Computed values

1. HfO2 (Pa-3, No. 205): GGA-PBEsol shear modulus (Hill average) 104.4 GPa, Young's modulus (Hill average) 275.0 GPa, elastic constant C11 408.3 GPa, elastic constant C12 171.1 GPa, elastic constant C44 95.91 GPa; vs experimental value: HfO2 (P21/c): shear modulus = 109.2 GPa (powder, sonic resonance at room temperature); HfO2 (phase not stated): Young's modulus = 220 GPa